| Crystal | Space group | Case | Method | Remark | V/N [Å³ per atom] | observed |
|---|---|---|---|---|---|---|
| InGaMgO4 | No. 74 | - | PBEsol | - | 12 | - |
| Pb2ZnSnSe4 | No. 166 | - | PET-OMat-S (machine-learned potential) | - | 27 | - |
| RbIrS2 | R3m | - | PBEsol | - | 21 | - |
| Al2BP2As | P3m1 | -0.5% biaxial strain in the (10-10) plane | rMS-RPBEl | - | 19 | - |
| TiCo2Ni | No. 65 | - | r2SCAN | doubtful | 12 | - |
| Mo3W2Al | P4/mmm | - | r2SCAN+SOC | - | 16 | - |
| Ta2WMo3 | No. 38 | - | PET-MAD-S 1.6 (machine-learned potential) | - | 16 | - |
| Ge3Si11 | I-4m2 | - | PET-OMat-S (machine-learned potential) | - | 21 | - |
| Ge3Al5 | Cmmm | - | HISS+SOC | doubtful: it relaxed to a cell whose proportions differ from the given one's by over 8% | 17 | - |
| TiV2Ru | No. 71 | - | r2SCAN | - | 14 | - |
| Hf4In2CO | No. 164 | - | PET-OMat-S (machine-learned potential) | - | 18 | - |
| Be2Hg2STe3 | No. 25 | - | PBEsol | - | 26 | - |
| ZnGe | No. 12 | - | r2SCAN | doubtful: it relaxed to a cell whose proportions differ from the given one's by over 8% | 19 | - |
| HfSiC2 | Pmn21 | - | PBEsol | - | 11 | - |
| monoclinic gallia | - | - | PET-MAD-S 1.6 (machine-learned potential) | - | 11 | volume 10.44 Å³/atom (273 K, diffraction) |
| NbRh2Al3 | No. 123 | - | optB86b-vdW | - | 14 | - |
| LaAgO3 | Ama2 | - | r2SCAN | - | 15 | - |
| Ti4WCo3 | No. 123 | - | LDA | - | 13 | - |
| sodium tetrahydrogallate (NaGaH4) | No. 216 | - | r2SCAN+D4 | - | 13 | NaGaH4 (Cmcm): volume 13.32 Å³/atom (diffraction) |
| yttrium(III) oxide (Y2O3) | No. 60 | - | SevenNet-0 (machine-learned potential) | - | 14 | Y2O3 (Ia-3): volume 14.81 Å³/atom (diffraction) |
| CrVO4-type indium orthovanadate | - | +0.75% biaxial strain in the (100) plane | LDA | - | 13 | unstrained InVO4 (Cmcm): volume 13.53 Å³/atom (diffraction) |
| In3AlSbP3 | Pmm2 | - | HSE06 | - | 26 | - |
| CuAg4In3 | No. 187 | - | r2SCAN+SOC | - | 20 | - |
| NaZr2BiTe2 | No. 166 | - | HSE06 | - | 28 | - |